## BaCa2Au2 (Cmc21, No. 36), (110) slab, slab thickness = 8.3 Å
DFT-r2SCAN results
surface energy σ: 0.65 J/m^2

## KBa3Nb4O12 (P4/mmm), neutral Nb vacancy, 40-atom cell
SG4 results
density of states N(E) averaged over approximately EF ± 0.4 eV: 0.105 states/eV per atom

## Pd6AuCu2Sn3 (Pmmm, No. 47), Cu-site Ga (Ga_Cu), 25% Ga-doped
DFT-PBEsol results
density of states N(E) averaged over approximately EF ± 0.4 eV: 0.427 states/eV per atom

## Hf8C2N3 (C2/m, No. 12), neutral C vacancy defect (Vac_C), simulation box of 26 atoms
DFT-r2SCAN results
density of states N(E) averaged over approximately EF ± 0.4 eV: 0.443 states/eV per atom

## InAlSb2 (Pm)
HISS results
theoretical maximum bandgap in the neighbourhood of the Fermi energy: 1.680 eV
theoretical HOMO-LUMO gap: 1.680 eV

## Mg3ZnC4N8 (R-3m)
RPA@r²SCAN results
formation energy referenced to the R-3m phases of MgCN2 and ZnCN2: 3.472 meV atom⁻¹

## Hf2ZrS5Te (P1, No. 1)
r²SCAN+D3(BJ) results
hole eff. mass (directional harmonic avg.): 0.432 m₀
formation energy referenced to the R3 phases of Hf3S5Te and Zr3S5Te: 0.343 meV atom⁻¹

## V4WRu (Cmmm), (100) surface, 4.2 Å film
DFT-r2SCAN results
mean nearest-neighbour (NN) spacing: 2.460 Å
distance between the top and bottom atomic planes of the slab: 2.162 Å
min. internuclear distance: 2.427 Å

## Ba3TaSn2O9 (P2/m)
DFT-r2SCAN results
lattice parameter a: 5.937 Å
b-axis length: 4.146 Å
cell parameter along the c axis: 9.413 Å

## Fr3IrF6 (Fm-3m, No. 225), neutral O interstitial defect (O_i), simulation box of 30 atoms
EV93 results
remark: doubtful: differences from other cells or methods may come from unequal k-meshes, smearings or other settings
largest single-site spin moment (m_max): 0.788 Bohr magnetons

## Ca3ZnO4 (Cmmm, No. 65), neutral Zn vacancy defect (Vac_Zn), simulation box of 32 atoms
DFT-HSE06 results
theoretical maximum bandgap in the neighbourhood of the Fermi energy: 3.613 eV
net μ_spin per cell: 2 Bohr magnetons
largest single-site spin moment (m_max): 0.395 Bohr magnetons

## Ta5CN4 (P-6m2), W substituting for Ta (site 3 of 3), 5% W
DFT-r2SCAN results
lattice parameter a: 2.953 Å
cell parameter along the c axis: 14.38 Å
mean dopant–neighbour distance over the 6 closest atoms: 2.204 Å
relative change in mean atomic volume: -0.337 %

## SrIrZn2 (R-3m, No. 166), (11-20) slab, slab thickness = 4.3 Å
DFT-PBEsol results
density of states N(E) averaged over approximately EF ± 0.2 eV: 0.428 states/eV per atom

## Nb2V2C3 (C2/m, No. 12), (001) slab, slab thickness = 5.0 Å
SOGGA results
remark: doubtful: it includes the strain energy of another functional's geometry
surface energy σ: 2.64 J/m^2

## IrRhZnSi (F-43m, No. 216), (110) slab, slab thickness = 8.4 Å
DFT (LDA) results
remark: doubtful: it includes the strain energy of another functional's geometry
surface energy σ: 2.00 J/m^2

## B-Ta2O5 (C2/c, No. 15), (001) slab, slab thickness = 5.4 Å
DFT-PBEsol results
mean nearest-neighbour (NN) spacing: 1.832 Å
distance between the top and bottom atomic planes of the slab: 5.174 Å
min. internuclear distance: 1.743 Å

## LaOBr (P4/nmm)
HSEsol results
theoretical electronic band gap: 5.22 eV
lab value: band gap = 5.35 eV (powder, diffuse reflectance)

## Ca3La4, thin (101)-oriented layer, ~11 Å thick ({771} of the parent cubic lattice), outermost Ca replaced by Sr
DFT-r2SCAN results
work function: 2.76 eV

## pyrite-type PdN2, Pd-site vanadium, site fraction 1/16
DFT-r2SCAN results
remark: doubtful
relative change in mean atomic volume: -1.776 %

## La8SnSb3Te4 (R-3m, No. 166), neutral Te vacancy defect (Vac_Te) (site 1 of 2), simulation box of 32 atoms
DFT-PBEsol results
density of states N(E) averaged over approximately EF ± 0.4 eV: 0.519 states/eV per atom

## A15 Nb3Ga
SevenNet-l3i5 (machine-learned potential) results
heat of formation: -0.17 eV per atom

## Te (Pm-3m, No. 221), substitutional In impurity (In_Te), site fraction 1/64
rev-vdW-DF2 results
density of states N(E) averaged over approximately EF ± 0.4 eV: 0.571 states/eV per atom

## CaLa4Y (P4/mmm, No. 123), (110) slab, slab thickness = 10.4 Å
DFT-r2SCAN results
work function: 2.77 eV

## PtNi8 (I4/mmm)
DFT-r2SCAN results
density of states N(E) averaged over approximately EF ± 0.2 eV: 1.240 states/eV per atom
electron spin polarization in an energy window around EF: -77.07 %
largest single-site spin moment (m_max): 0.846 Bohr magnetons